Calculated properties

## Ca3Si2O7 [P21/c]
r2SCAN, quasi-harmonic to first order results
r2SCAN-calculated average linear thermal expansivity at T = 300 K: 10.8 ×10⁻⁶ K⁻¹
average linear thermal expansion coefficient from 300 to 1000 K calculated with r2SCAN: 12.2 ×10⁻⁶ K⁻¹
r2SCAN-calculated mean Grüneisen constant at 300 K: 1.33
α_V B_T (300 K, r²SCAN): 2.89 MPa/K

## orthorhombic Al2B2Co3 [Cmmm, No. 65]
r2SCAN, quasi-harmonic to first order results
r2SCAN-calculated average linear thermal expansivity at T = 300 K: 9.4 ×10⁻⁶ K⁻¹
average linear thermal expansion coefficient from 300 to 1000 K calculated with r2SCAN: 10.8 ×10⁻⁶ K⁻¹
r2SCAN-calculated mean Grüneisen constant at 300 K: 1.64
α_V B_T (300 K, r²SCAN): 5.56 MPa/K

## Ni15PtGe4 [P4/mmm]
r2SCAN, quasi-harmonic to first order results
r2SCAN-calculated average linear thermal expansivity at T = 300 K: 12.39 ×10⁻⁶ K⁻¹
average linear thermal expansion coefficient from 300 to 1000 K calculated with r2SCAN: 13.1 ×10⁻⁶ K⁻¹
r2SCAN-calculated mean Grüneisen constant at 300 K: 2.19
α_V B_T (300 K, r²SCAN): 7.70 MPa/K

## orthorhombic BaP2Rh5 [Immm, No. 71]
r2SCAN, quasi-harmonic to first order results
r2SCAN-calculated average linear thermal expansivity at T = 300 K: 10.8 ×10⁻⁶ K⁻¹
average linear thermal expansion coefficient from 300 to 1000 K calculated with r2SCAN: 11.3 ×10⁻⁶ K⁻¹
r2SCAN-calculated mean Grüneisen constant at 300 K: 1.93
α_V B_T (300 K, r²SCAN): 4.56 MPa/K

## tetragonal As2CoLaNi [P4/nmm, No. 129]
r2SCAN, quasi-harmonic to first order results
r2SCAN-calculated average linear thermal expansivity at T = 300 K: 13.2 ×10⁻⁶ K⁻¹
average linear thermal expansion coefficient from 300 to 1000 K calculated with r2SCAN: 13.8 ×10⁻⁶ K⁻¹
r2SCAN-calculated mean Grüneisen constant at 300 K: 2.12
α_V B_T (300 K, r²SCAN): 5.02 MPa/K

## rock-salt ScN [Fm-3m]
r2SCAN, quasi-harmonic to first order results
r2SCAN-calculated average linear thermal expansivity at T = 300 K: 8.0 ×10⁻⁶ K⁻¹
average linear thermal expansion coefficient from 300 to 1000 K calculated with r2SCAN: 9.4 ×10⁻⁶ K⁻¹
r2SCAN-calculated mean Grüneisen constant at 300 K: 1.81
α_V B_T (300 K, r²SCAN): 4.96 MPa/K
experimental value: linear thermal expansion coefficient 8.4 10⁻⁶/K (face-centred cubic, 293 to 1343 K)

## hexagonal ordered Mo2Ga0.5Al0.5C [P-6m2, No. 187]
r2SCAN, quasi-harmonic to first order results
r2SCAN-calculated average linear thermal expansivity at T = 300 K: 7.5 ×10⁻⁶ K⁻¹
average linear thermal expansion coefficient from 300 to 1000 K calculated with r2SCAN: 8.47 ×10⁻⁶ K⁻¹
r2SCAN-calculated mean Grüneisen constant at 300 K: 1.68
α_V B_T (300 K, r²SCAN): 4.44 MPa/K

## Sm5Ir2Tl [I4/mcm]
r2SCAN, quasi-harmonic to first order results
r2SCAN-calculated average linear thermal expansivity at T = 300 K: 13.6 ×10⁻⁶ K⁻¹
average linear thermal expansion coefficient from 300 to 1000 K calculated with r2SCAN: 13.9 ×10⁻⁶ K⁻¹
r2SCAN-calculated mean Grüneisen constant at 300 K: 1.46
α_V B_T (300 K, r²SCAN): 2.27 MPa/K

## cubic AlNY3 [Pm-3m, No. 221]
r2SCAN, quasi-harmonic to first order results
r2SCAN-calculated average linear thermal expansivity at T = 300 K: 8.3 ×10⁻⁶ K⁻¹
average linear thermal expansion coefficient from 300 to 1000 K calculated with r2SCAN: 9.1 ×10⁻⁶ K⁻¹
r2SCAN-calculated mean Grüneisen constant at 300 K: 1.31
α_V B_T (300 K, r²SCAN): 2.28 MPa/K

## LiScSiO4 [Pnma]
r2SCAN, quasi-harmonic to first order results
r2SCAN-calculated average linear thermal expansivity at T = 300 K: 11.0 ×10⁻⁶ K⁻¹
average linear thermal expansion coefficient from 300 to 1000 K calculated with r2SCAN: 12.9 ×10⁻⁶ K⁻¹
r2SCAN-calculated mean Grüneisen constant at 300 K: 1.354
α_V B_T (300 K, r²SCAN): 3.60 MPa/K

## orthorhombic AlSc3Si2 [Immm, No. 71]
r2SCAN, quasi-harmonic to first order results
r2SCAN-calculated average linear thermal expansivity at T = 300 K: 10.4 ×10⁻⁶ K⁻¹
average linear thermal expansion coefficient from 300 to 1000 K calculated with r2SCAN: 11.4 ×10⁻⁶ K⁻¹
r2SCAN-calculated mean Grüneisen constant at 300 K: 1.472
α_V B_T (300 K, r²SCAN): 2.94 MPa/K

## monoclinic Ca2RuO4 (dicalcium ruthenate) [P21/c, No. 14]
r2SCAN, quasi-harmonic to first order results
r2SCAN-calculated average linear thermal expansivity at T = 300 K: 4.3 ×10⁻⁶ K⁻¹
average linear thermal expansion coefficient from 300 to 1000 K calculated with r2SCAN: 6.3 ×10⁻⁶ K⁻¹
r2SCAN-calculated mean Grüneisen constant at 300 K: 0.62
α_V B_T (300 K, r²SCAN): 1.67 MPa/K

## rock-salt zirconium(III) nitride [Fm-3m, No. 225]
r2SCAN, quasi-harmonic to first order results
r2SCAN-calculated average linear thermal expansivity at T = 300 K: 6.7 ×10⁻⁶ K⁻¹
average linear thermal expansion coefficient from 300 to 1000 K calculated with r2SCAN: 7.9 ×10⁻⁶ K⁻¹
r2SCAN-calculated mean Grüneisen constant at 300 K: 1.87
α_V B_T (300 K, r²SCAN): 5.18 MPa/K
experimental value: linear thermal expansion coefficient 7 10⁻⁶/K (ceramic)

## tetragonal AlNi6W [P4/mmm, No. 123]
r2SCAN, quasi-harmonic to first order results
r2SCAN-calculated average linear thermal expansivity at T = 300 K: 9.61 ×10⁻⁶ K⁻¹
average linear thermal expansion coefficient from 300 to 1000 K calculated with r2SCAN: 10.3 ×10⁻⁶ K⁻¹
r2SCAN-calculated mean Grüneisen constant at 300 K: 1.87
α_V B_T (300 K, r²SCAN): 6.41 MPa/K

## inverse perovskite Ba3OSi
r2SCAN, quasi-harmonic to first order results
r2SCAN-calculated average linear thermal expansivity at T = 300 K: 14.0 ×10⁻⁶ K⁻¹
average linear thermal expansion coefficient from 300 to 1000 K calculated with r2SCAN: 14.5 ×10⁻⁶ K⁻¹
r2SCAN-calculated mean Grüneisen constant at 300 K: 1.31
α_V B_T (300 K, r²SCAN): 1.68 MPa/K

## Ca3In2O6 [Pmc21]
r2SCAN, quasi-harmonic to first order results
r2SCAN-calculated average linear thermal expansivity at T = 300 K: 10.06 ×10⁻⁶ K⁻¹
average linear thermal expansion coefficient from 300 to 1000 K calculated with r2SCAN: 11.4 ×10⁻⁶ K⁻¹
r2SCAN-calculated mean Grüneisen constant at 300 K: 1.41
α_V B_T (300 K, r²SCAN): 3.61 MPa/K

## Fe4Co3 [R-3m]
r2SCAN, quasi-harmonic to first order results
r2SCAN-calculated average linear thermal expansivity at T = 300 K: 8.7 ×10⁻⁶ K⁻¹
average linear thermal expansion coefficient from 300 to 1000 K calculated with r2SCAN: 9.4 ×10⁻⁶ K⁻¹
r2SCAN-calculated mean Grüneisen constant at 300 K: 1.54
α_V B_T (300 K, r²SCAN): 5.10 MPa/K

## D03-ordered triiron aluminide
r2SCAN, quasi-harmonic to first order results
r2SCAN-calculated average linear thermal expansivity at T = 300 K: 12.43 ×10⁻⁶ K⁻¹
average linear thermal expansion coefficient from 300 to 1000 K calculated with r2SCAN: 13.2 ×10⁻⁶ K⁻¹
r2SCAN-calculated mean Grüneisen constant at 300 K: 1.74
α_V B_T (300 K, r²SCAN): 5.47 MPa/K
experimental value: linear thermal expansion coefficient 19 10⁻⁶/K (DO3)

## chalcopyrite copper thiogallate
r2SCAN+rVV10, quasi-harmonic to first order results
r2SCAN-calculated average linear thermal expansivity at T = 300 K: 8.6 ×10⁻⁶ K⁻¹
average linear thermal expansion coefficient from 300 to 1000 K calculated with r2SCAN: 9.5 ×10⁻⁶ K⁻¹
r2SCAN-calculated mean Grüneisen constant at 300 K: 1.12
α_V B_T (300 K, r²SCAN): 2.24 MPa/K
α_a (300 K, r2SCAN): 9.7 ×10⁻⁶ K⁻¹
linear thermal expansion coefficient along the b axis at 300 K (r2SCAN): 9.7 ×10⁻⁶ K⁻¹
experimental value: linear thermal expansion coefficient 8.83 10⁻⁶/K (295 K, quoted from Yamamoto et al. 1979), linear thermal expansion coefficient 8 10⁻⁶/K (chalcopyrite, 295 K, X-ray diffraction)

## Ti2GeC MAX phase [P63/mmc]
r2SCAN, quasi-harmonic to first order results
r2SCAN-calculated average linear thermal expansivity at T = 300 K: 8.1 ×10⁻⁶ K⁻¹
average linear thermal expansion coefficient from 300 to 1000 K calculated with r2SCAN: 9.33 ×10⁻⁶ K⁻¹
r2SCAN-calculated mean Grüneisen constant at 300 K: 1.58
α_V B_T (300 K, r²SCAN): 3.96 MPa/K
experimental value: linear thermal expansion coefficient 10.3 10⁻⁶/K (211 MAX phase, along a, high-temperature diffraction)

## D03 Co3Fe
r2SCAN, quasi-harmonic to first order results
r2SCAN-calculated average linear thermal expansivity at T = 300 K: 8.67 ×10⁻⁶ K⁻¹
average linear thermal expansion coefficient from 300 to 1000 K calculated with r2SCAN: 9.4 ×10⁻⁶ K⁻¹
r2SCAN-calculated mean Grüneisen constant at 300 K: 1.48
α_V B_T (300 K, r²SCAN): 5.15 MPa/K

## tetragonal Fe3Ni2 [P4/mmm, No. 123]
r2SCAN, quasi-harmonic to first order results
r2SCAN-calculated average linear thermal expansivity at T = 300 K: 12.9 ×10⁻⁶ K⁻¹
average linear thermal expansion coefficient from 300 to 1000 K calculated with r2SCAN: 13.9 ×10⁻⁶ K⁻¹
r2SCAN-calculated mean Grüneisen constant at 300 K: 2.06
α_V B_T (300 K, r²SCAN): 7.01 MPa/K

## rhombohedral Hf3MgN4 [R-3m, No. 166]
r2SCAN, quasi-harmonic to first order results
r2SCAN-calculated average linear thermal expansivity at T = 300 K: 8.1 ×10⁻⁶ K⁻¹
average linear thermal expansion coefficient from 300 to 1000 K calculated with r2SCAN: 9.39 ×10⁻⁶ K⁻¹
r2SCAN-calculated mean Grüneisen constant at 300 K: 1.92
α_V B_T (300 K, r²SCAN): 5.49 MPa/K

## orthorhombic HgNSc2 [Cmcm, No. 63]
r2SCAN, quasi-harmonic to first order results
r2SCAN-calculated average linear thermal expansivity at T = 300 K: 10.74 ×10⁻⁶ K⁻¹
average linear thermal expansion coefficient from 300 to 1000 K calculated with r2SCAN: 11.8 ×10⁻⁶ K⁻¹
r2SCAN-calculated mean Grüneisen constant at 300 K: 1.61
α_V B_T (300 K, r²SCAN): 3.60 MPa/K

## Nb9Co4Ge [I4/mcm]
r2SCAN, quasi-harmonic to first order results
r2SCAN-calculated average linear thermal expansivity at T = 300 K: 7.6 ×10⁻⁶ K⁻¹
average linear thermal expansion coefficient from 300 to 1000 K calculated with r2SCAN: 8.0 ×10⁻⁶ K⁻¹
r2SCAN-calculated mean Grüneisen constant at 300 K: 1.61
α_V B_T (300 K, r²SCAN): 4.10 MPa/K

## chalcopyrite zinc tin diphosphide [I-42d, No. 122]
r2SCAN, quasi-harmonic to first order results
r2SCAN-calculated average linear thermal expansivity at T = 300 K: 6.2 ×10⁻⁶ K⁻¹
average linear thermal expansion coefficient from 300 to 1000 K calculated with r2SCAN: 7.0 ×10⁻⁶ K⁻¹
r2SCAN-calculated mean Grüneisen constant at 300 K: 0.82
α_V B_T (300 K, r²SCAN): 1.35 MPa/K
α_a (300 K, r2SCAN): 6.1 ×10⁻⁶ K⁻¹
linear thermal expansion coefficient along the b axis at 300 K (r2SCAN): 6.1 ×10⁻⁶ K⁻¹

## orthorhombic C2InZr4 [Cmcm, No. 63]
r2SCAN, quasi-harmonic to first order results
r2SCAN-calculated average linear thermal expansivity at T = 300 K: 6.9 ×10⁻⁶ K⁻¹
average linear thermal expansion coefficient from 300 to 1000 K calculated with r2SCAN: 7.62 ×10⁻⁶ K⁻¹
r2SCAN-calculated mean Grüneisen constant at 300 K: 1.47
α_V B_T (300 K, r²SCAN): 3.05 MPa/K

## cubic Co2FeGa [Fm-3m, No. 225]
r2SCAN, quasi-harmonic to first order results
r2SCAN-calculated average linear thermal expansivity at T = 300 K: 10.57 ×10⁻⁶ K⁻¹
average linear thermal expansion coefficient from 300 to 1000 K calculated with r2SCAN: 11.7 ×10⁻⁶ K⁻¹
r2SCAN-calculated mean Grüneisen constant at 300 K: 1.83
α_V B_T (300 K, r²SCAN): 6.10 MPa/K

## monoclinic Ag2GeS3 [P21/c, No. 14]
r2SCAN, quasi-harmonic to first order results
r2SCAN-calculated average linear thermal expansivity at T = 300 K: 21.1 ×10⁻⁶ K⁻¹
r2SCAN-calculated mean Grüneisen constant at 300 K: 1.39
α_V B_T (300 K, r²SCAN): 2.37 MPa/K
α_a (300 K, r2SCAN): 42.5 ×10⁻⁶ K⁻¹
linear thermal expansion coefficient along the b axis at 300 K (r2SCAN): 15.0 ×10⁻⁶ K⁻¹
thermal expansion coefficient along the c axis at 300 K calculated with r2SCAN: 21.7 ×10⁻⁶ K⁻¹

## monoclinic In2Tm13 [C2/m, No. 12]
r2SCAN+rVV10, quasi-harmonic to first order results
r2SCAN-calculated average linear thermal expansivity at T = 300 K: 9.5 ×10⁻⁶ K⁻¹
average linear thermal expansion coefficient from 300 to 1000 K calculated with r2SCAN: 9.8 ×10⁻⁶ K⁻¹
r2SCAN-calculated mean Grüneisen constant at 300 K: 0.95
α_V B_T (300 K, r²SCAN): 1.42 MPa/K

## C15 yttrium dialuminide
r2SCAN, quasi-harmonic to first order results
r2SCAN-calculated average linear thermal expansivity at T = 300 K: 10.66 ×10⁻⁶ K⁻¹
average linear thermal expansion coefficient from 300 to 1000 K calculated with r2SCAN: 11.4 ×10⁻⁶ K⁻¹
r2SCAN-calculated mean Grüneisen constant at 300 K: 1.41
α_V B_T (300 K, r²SCAN): 2.67 MPa/K

## Ba3Nb16O23 [Cmmm]
r2SCAN, quasi-harmonic to first order results
r2SCAN-calculated average linear thermal expansivity at T = 300 K: 6.8 ×10⁻⁶ K⁻¹
average linear thermal expansion coefficient from 300 to 1000 K calculated with r2SCAN: 7.8 ×10⁻⁶ K⁻¹
r2SCAN-calculated mean Grüneisen constant at 300 K: 1.46
α_V B_T (300 K, r²SCAN): 3.79 MPa/K